Calculated properties

BEEF-vdW gives chalcopyrite CuGaS2 an a of 5.417 Å and a lattice parameter c of 10.685 Å. When CuGaS2 (I-42d) is measured, a = 5.36, c = 10.49 Å (chalcopyrite, 298 K). MS2 gives rock-salt LaN in Fm-3m an a of 5.272 Å. Experiment gives it a = 5.301 Å (NaCl type). LAK gives Cu2ZnGeSe4 in I-4 an a of 5.708 Å and a lattice parameter c of 11.281 Å. When it is measured, a = 5.61 Å (X-ray diffraction). r²SCAN0 gives skutterudite IrAs3 an a of 8.441 Å. In the lab, IrAs3 (Im-3) shows a = 8.467 Å. vdW-DF3-opt2 predicts that ZrI3 in Pmmn has an a of 6.478 Å, a lattice parameter b of 12.524 Å and a lattice parameter c of 7.232 Å. Experiment gives it a = 6.679, b = 12.594, c = 7.292 Å (293 K, diffraction, on the paper's own axes). vdW-DF-cx predicts that α-Rh2O3 has an a of 5.134 Å and a lattice parameter c of 13.816 Å. When it is measured, a = 5.11, c = 13.82 Å (corundum type). AM05 gives full-Heusler Ru2VGe an a of 5.942 Å. DFT-r2SCAN predicts that HgCl2 in Pnma has an a of 12.879 Å, a lattice parameter b of 6.023 Å and a lattice parameter c of 4.357 Å. In experiments on it, a = 12.776, b = 5.986, c = 4.333 Å (on the paper's own axes). DFT (LDA) predicts that L10 TiRh has an a of 2.894 Å and a lattice parameter c of 3.357 Å. When it is measured, a = 2.988, c = 3.35 Å (diffraction). revPBE gives rocksalt YbS an a of 5.648 Å. As measured, YbS (Fm-3m) has a = 5.691 Å. DFT-PBEsol gives NdIr2 in Fd-3m an a of 7.596 Å. Experiment gives it a = 7.605 Å (C15 Cu2Mg type). LAK predicts that CsInCl3 in I4/m has an a of 17.144 Å and a lattice parameter c of 11.176 Å. RPBE gives schreibersite (Fe3P) an a of 9.143 Å and a lattice parameter c of 4.414 Å. As measured, Fe3P (I-4) has a = 9.104, c = 4.463 Å (tetragonal Ni3P-type, powder, 300 K, X-ray diffraction). DFT-r2SCAN gives ZnMoO4 in P-1 an a of 6.955 Å, a lattice parameter b of 8.341 Å, a lattice parameter c of 9.695 Å, an angle between the b and c axes of 96.59 degrees, a β angle of 107.03 degrees and an interaxial angle gamma of 101.72 degrees. r²SCAN+rVV10 predicts that KB6 in Pm-3m has an a of 4.205 Å. When it is measured, a = 4.232 Å (CaB6 type, 300 K, X-ray diffraction). RPBE gives BaSnS2 in P2_1/c (remark: it relaxed far from the starting structure) an a of 6.315 Å, a lattice parameter b of 12.951 Å, a lattice parameter c of 6.424 Å and a β angle of 92.77 degrees. Experimentally, BaSnS2 (P21/c) has a = 6.092, b = 12.162, c = 6.246 Å (monoclinic, P21/c setting, powder XRD, on the paper's own axes).